| compound | space group | case | theory | calculated E_g^dir [eV] | experiment |
|---|---|---|---|---|---|
| TiSiO4 | Cmmm | (010) surface, 15.9 Å thick film | HSE | 2.407 | - |
| orthorhombic MgSiN2 | Pna21 | (100) surface, 13.2 Å thick film | HSE06@PBE | 3.652 | MgSiN2 (Pna21): smallest direct gap 6.35 eV (film, optical transmittance) |